First-principles data

rutile MnF2 in P42/mnm; HSE06; computed largest gap near E$_F$: 4.888 eV; computed occupied-unoccupied gap: 4.888 eV; maximum local spin moment: 4.632 μB; vs measured: band gap = 9.0 eV (rutile), ordered moment = 5 μB (rutile, for Mn)
Ba$_2$MoO$_8$RuSr$_2$ in Amm2, neutral Ba$_{\mathrm{Sr}}$ (site 2 of 2), 28 atoms per supercell; HSE03; computed largest gap near E$_F$: 0.592 eV; computed occupied-unoccupied gap: 0.592 eV
cristobalite-like boron orthophosphate, neutral v$_{\mathrm{B}}$, 30 atoms per supercell; HSE06; computed largest gap near E$_F$: 6.220 eV; computed occupied-unoccupied gap: 1.696 eV; net spin magnetization integrated over the cell: 3 μB; maximum local spin moment: 0.556 μB
potassium chlorostannate in P2$_1$/c; HSE06@PBE; computed largest gap near E$_F$: 4.265 eV; computed occupied-unoccupied gap: 4.265 eV
InGaAlAs$_3$ (indium gallium aluminum arsenide) in Imm2; WC; computed largest gap near E$_F$: 0.518 eV; computed occupied-unoccupied gap: 0.518 eV
GeO$_8$Sn$_3$ in Immm, neutral v$_{\mathrm{Sn}}$ (site 2 of 2), 24 atoms per supercell; PBE+D3; computed largest gap near E$_F$: 0.301 eV; computed occupied-unoccupied gap: 0.000 eV
SrSnS$_3$ (strontium tin sulfide) in Pnma; GGA-PBEsol; computed largest gap near E$_F$: 0.666 eV; computed occupied-unoccupied gap: 0.666 eV
tetragonal AuGaGeTe4 in I-4, neutral tellurium-on-gold antisite defect, simulation box of 35 atoms; MS2; computed largest gap near E$_F$: 0.224 eV; computed occupied-unoccupied gap: 0.000 eV
Be$_8$SbTe$_7$ in Fmm2, near configuration; GGA-PBE; computed largest gap near E$_F$: 1.695 eV; computed occupied-unoccupied gap: 0.256 eV
alpha-lithium metagallate in R$\bar{3}$m, neutral H$_{\mathrm{i}}$, 28 atoms per supercell; GGA-PBE; computed largest gap near E$_F$: 4.188 eV; computed occupied-unoccupied gap: 0.000 eV; vs measured: undoped LiGaO2 (Pna21): band gap = 5.2 eV
S$_3$SeSn$_2$, neutral v$_{\mathrm{Se}}$ in a sheet, 36 atoms per supercell; HSE06 (remark: doubtful: the cell's symmetry or starting geometry may have kept it from a lower structure); computed largest gap near E$_F$: 1.642 eV; computed occupied-unoccupied gap: 0.000 eV; net spin magnetization integrated over the cell: 2 μB; maximum local spin moment: 0.073 μB
Ge$_4$SSe$_2$Te in R3m, neutral Te$_{\mathrm{i}}$, 32 atoms per supercell; optB88-vdW; computed largest gap near E$_F$: 0.439 eV; computed occupied-unoccupied gap: 0.439 eV
hafnium titanate in Pmc2$_1$; GGA-PBE; computed largest gap near E$_F$: 2.792 eV; computed occupied-unoccupied gap: 2.792 eV; vs measured: HfTiO4 (orthorhombic, Pbcn): optical gap = 3.42 eV (nanostructure, nanocrystalline sputtered film, allowed indirect transition, optical transmission)
GeN$_4$Si$_2$ in Pm; B3LYP; computed largest gap near E$_F$: 5.712 eV; computed occupied-unoccupied gap: 5.712 eV
Mg$_3$STe$_2$ in P3m1, As$_{\mathrm{Te}}$ (site 1 of 2), 1 in every 8 substituted; LDA (remark: doubtful: the moment doesn't fit the electron count, so bands are partly filled on this k-mesh); computed largest gap near E$_F$: 1.088 eV; computed occupied-unoccupied gap: 0.000 eV
ZnAl2O4 spinel in Fd-3m, In substituting for Al, 1 in 8; r²SCAN; computed largest gap near E$_F$: 3.998 eV; computed occupied-unoccupied gap: 3.998 eV
AlIn$_3$P$_4$ (aluminum indium phosphide) in P$\bar{4}$3m; r2SCAN+D3(BJ)-ATM; computed largest gap near E$_F$: 1.757 eV; computed occupied-unoccupied gap: 1.757 eV; vs measured: AlIn3P4 (alloy, P63mc): band gap = 2.05 eV (nanostructure, 300 K, cathodoluminescence)
hexagonal La2O3 in P-3m1, neutral La interstitial, 30-atom cell; PBE0; computed largest gap near E$_F$: 4.205 eV; computed occupied-unoccupied gap: 0.000 eV; vs measured: undoped La2O3 (P-3m1): band gap = 5.5 eV
rutile germanium(IV) oxide in P4$_2$/mnm; r²SCAN; computed largest gap near E$_F$: 2.268 eV; computed occupied-unoccupied gap: 2.268 eV; vs measured: optical gap = 5.35 eV (rutile, direct-allowed transition)
Ga$_2$SSe in P3m1; HSE06@PBE; computed largest gap near E$_F$: 1.882 eV; computed occupied-unoccupied gap: 1.882 eV
LuSc$_2$F$_9$ (lutetium scandium fluoride) in Cmmm, Bi$_{\mathrm{Sc}}$, 1 in every 4 substituted; GGA-PBEsol (remark: doubtful); computed largest gap near E$_F$: 5.449 eV; computed occupied-unoccupied gap: 5.449 eV
Al5P2As3 in Cm, Te substituting for As (site 3 of 3), 1 in 9; PW91; computed largest gap near E$_F$: 1.335 eV; computed occupied-unoccupied gap: 0.000 eV
Cd$_2$STe in P3m1, neutral v$_{\mathrm{S}}$, -0.75% biaxial epitaxial strain on (0001) (ordered-phase indexing), 36-atom simulation cell; PBEsol+D3(BJ); computed largest gap near E$_F$: 0.525 eV; computed occupied-unoccupied gap: 0.525 eV
Mg2CdZnO4 in Pm; GGA-PBEsol; computed largest gap near E$_F$: 1.090 eV; computed occupied-unoccupied gap: 1.090 eV
Ga2InP3 in P3m1, Si substituting for Ga (site 1 of 2), 1 in 8; r²SCAN (remark: doubtful); computed largest gap near E$_F$: 0.883 eV
Ge$_3$O$_8$Si in R$\bar{3}$, Sb$_{\mathrm{Ge}}$, 1 in every 6 substituted; r²SCAN (remark: doubtful: the moment doesn't fit the electron count, so bands are partly filled on this k-mesh); computed largest gap near E$_F$: 1.316 eV; computed occupied-unoccupied gap: 0.000 eV
ScInAl2S6 in R3, Ga substituting for Al (site 1 of 2), 1 in 8; PBE0; computed largest gap near E$_F$: 3.617 eV; computed occupied-unoccupied gap: 3.617 eV
La3AgSiS7 in P63; HSEsol; computed largest gap near E$_F$: 2.901 eV; computed occupied-unoccupied gap: 2.901 eV
MgZnO2 in P-4m2, neutral Mg vacancy, 32-atom cell; GGA-PBE; computed largest gap near E$_F$: 1.901 eV; computed occupied-unoccupied gap: 0.000 eV; vs measured: Mg0.5Zn0.5O (alloy): band gap = 4.5 eV (film, metastable solid solution)
Hf2SnGeO8 in Immm, Ta substituting for Hf, 1 in 6; r²SCAN; computed largest gap near E$_F$: 2.543 eV; computed occupied-unoccupied gap: 0.000 eV
In2AlN3 in P3m1; r²SCAN; computed largest gap near E$_F$: 0.646 eV; computed occupied-unoccupied gap: 0.646 eV
2H-tungsten(IV) selenide, Te$_{\mathrm{Se}}$, 1 in every 16 substituted; MS2; computed largest gap near E$_F$: 0.925 eV; computed occupied-unoccupied gap: 0.925 eV; vs measured: undoped WSe2 (P63/mmc): band gap = 1.35 eV (295 K, optical absorption and photoresponse)